Pd5Au2Cu (I4/mmm, no. 139) ([100] axis strained uniaxially by +2.25%) was studied in EAM (force field), where its volume equals 15 Å³/atom.
Sr2ZrSnO6 (C2/m, no. 12) was studied in SOGGA11, where its volume equals 14 Å³/atom.
Within GGA-PBEsol, CuGa2Te4 (Aem2, no. 39) is found to have a volume of 28 Å³/atom.
Within SevenNet-0+D3(BJ) (machine-learned potential), As4SO7 (P-1, no. 2) (P = 1.5 GPa) is found to have a volume of 15 Å³/atom.
Within MACE-MPA-0 (machine-learned potential), ScOs2 (Fd-3m, no. 227) is found to have a volume of 17 Å³/atom.
Within PET-OMat-S (machine-learned potential), Ag2HfSO6 (Fm-3m, no. 225) (P = 2.5 GPa) is found to have a volume of 11 Å³/atom.
Within DFT-LDA, HfVS2Se2 (P-3m1) is found to have a volume of 19 Å³/atom.
In the lab, C7H10O5 (P1) at ambient pressure shows a volume of 8.71 Å³/atom (100 K, diffraction). Within MACE-MPA-0+D3(BJ) (machine-learned potential), C7H10O5 (P1, no. 1) (P = 1 GPa) is found to have a volume of 9 Å³/atom.